[HSE06+D3(BJ)] ordered Ga0.5Al0.5Se0.5S0.5 [P-3m1]: calculated largest spacing between adjacent energy levels near the Fermi level = 1.924 eV, calculated energy of the lowest unoccupied state relative to the highest occupied state = 1.924 eV
[SevenNet-0+D3(BJ) (machine-learned potential)] CsBi2Br7 [P-1], Pb replacing Bi (site 2 of 2), sublattice concentration 1/8: energy of substitution = 0.0 eV
[MACE-MPA-0 (machine-learned potential)] La4Pt3Au [Pmm2], neutral vacancy on the La sublattice (next to 4 Au and 3 Pt), 32 atoms per supercell, pure elements as reference: energy of formation = 2.4 eV
[r²SCAN+D3(BJ)-ATM] SrCuO2 [Cmcm], (100) surface, 5.4 Å film: surface formation energy = 1.3 J/m2
[PET-OMAD-S (machine-learned potential)] SnS [I4/m]: V/N = 29 Å³/atom [experiment: SnS (Pnma): volume 24.19 Å³/atom (diffraction)]
[DFT (PBEsol)] Zr2TiNb3N6 [P3m1], C replacing N (site 3 of 6), sublattice concentration 1/24: average DOS within approximately ±0.4 eV of the Fermi level = 0.368 states/eV per atom
[DFT (PBEsol)] (100)-oriented SrInP surface [Pnma], slab thickness = 7.4 Å: WF = 3.7 eV
[BEEF-vdW] Au3In4Sb2 [P3m1], Ni substituting for Au (next to 7 In and 1 Sb), 1 in 12 (remark: doubtful: it includes the strain energy of another functional's geometry): energy of substitution = 0.0 eV